Calculated properties

| Formula | Symmetry | Theory | Bulk modulus [GPa] | experiment |
|---|---|---|---|---|
| Ba$_{2}$In$_{3}$MgZn$_{4}$ | #115 | r2SCAN meta-GGA | 44 | - |
| C$_{10}$H$_{26}$O$_{6}$P$_{2}$Sn | #2 | r2SCAN+rVV10 | 11 | - |
| Co$_{7}$Ni$_{2}$ | #162 | r2SCAN meta-GGA | 217 | - |
| PSe$_{2}$Te$_{3}$Y$_{6}$ | #12 | r2SCAN+rVV10 | 74 | - |
| pyrochlore O$_{7}$Tb$_{2}$Ti$_{2}$ | - | r2SCAN meta-GGA | 207 | bulk modulus = 199 GPa (high-pressure X-ray diffraction) |
| Bi$_{2}$CoO$_{8}$Pt | #65 | r2SCAN+U | 172 | - |
| BaGaN | #51 | r2SCAN+rVV10 | 43 | - |
| Ba$_{3}$Bi$_{2}$N$_{2}$Sr$_{3}$ | #194 | r2SCAN+rVV10 | 39 | - |